DFT results

In the lab, LiCoO2 (R-3m) shows a bulk modulus of 149 GPa. Calculations on layered lithium cobalt dioxide with vdW-DF3-opt2 yield a B_0 of 155 GPa.
With optB88-vdW, we obtain for delta-aluminium oxide hydroxide (Pmn21, no. 31) a single-crystal elastic constant C33 of 335 GPa, a single-crystal elastic constant C44 of 160 GPa and a single-crystal elastic constant C66 of 123 GPa.
With optB88-vdW, we obtain for Ca2CuO3 (dicalcium cuprate) (Immm, no. 71) a G_iso of 66.0 GPa, an effective isotropic Young modulus Y of 167 GPa, an isotropic Poisson ratio ν of 0.266, a single-crystal elastic constant C11 of 184 GPa, a single-crystal elastic constant C12 of 35.5 GPa and a single-crystal elastic constant C13 of 47.2 GPa.
In the lab, LiCl (Fm-3m) shows an electronic permittivity of 2.75. Calculations on B1 lithium chloride with HSE06+D3 yield an electronic contribution to the dielectric constant of 2.92.
Calculations on sulvanite (VCu3S4) with PBEsol (remark: without LO-TO splitting) yield a highest Γ-point phonon frequency of 451 cm^-1.
With PBE, we obtain for TiOBr (titanium(III) oxybromide) (Pmmn, no. 59) (remark: it relaxed far from the starting structure) a ΔE_f of -2.1 eV/atom.
Calculations on C15 Ni2Sc with BLYP yield a net spin moment of 0.0 μB/atom.
When La3Se4 (I-43d) is measured, a = 9.06 Å (diffraction). With optB88-vdW, we obtain for Th3P4-type La3Se4 a cell length a of 9.094 Å.
Experiment gives HoCoO3 (Pnma) a volume of 10.27 Å³/atom (diffraction). With PBE, we obtain for orthorhombic holmium orthocobaltite a mean atomic volume of 10 Å^3/atom.
With rVV10, we obtain for ZnCr2O4 (zinc chromite) (Fd-3m, no. 227) a single-crystal elastic constant C33 of 250 GPa, a single-crystal elastic constant C44 of 73.1 GPa and a single-crystal elastic constant C66 of 73.1 GPa.
As measured, SnVNi2 (Fm-3m) has a volume of 13.74 Å³/atom (diffraction). With HSEsol, we obtain for L21 SnVNi2 a mean atomic volume of 13 Å^3/atom.
As measured, MgCr2O4 (Fd-3m) has a formation enthalpy of -426.3 kcal/mol, or -2.641 eV/atom (298 K). With PBE0, we obtain for CaTi2O4-type magnesium chromite a ΔE_f of -2.5 eV/atom.
Experiment gives LuN (Fm-3m) a formation enthalpy of -339 kJ/mol (rock salt). Calculations on B1 lutetium(III) nitride with vdW-DF3-opt2 yield a ΔE_f of -2.0 eV/atom.
In experiments on LuPtBi (F-43m), the Debye temperature is 190 K (cubic half-Heusler, calorimetric, specific heat). With revPBE+D3, we obtain for half-Heusler LuPtBi (F-43m) a longitudinal velocity of sound of 3.50 km/s, a transverse speed of sound of 1.85 km/s and a Debye temperature (Θ_D) of 214 K.
Calculations on sulvanite Cu3NbSe4 (P-43m) with LAK yield a mean atomic volume of 24 Å^3/atom.
With revPBE, we obtain for Ta4CaO11 (P6322, no. 182) (remark: of the electrons alone, at long wavelengths) a real part of the refractive index of 2.27 and a birefringence of 0.0538.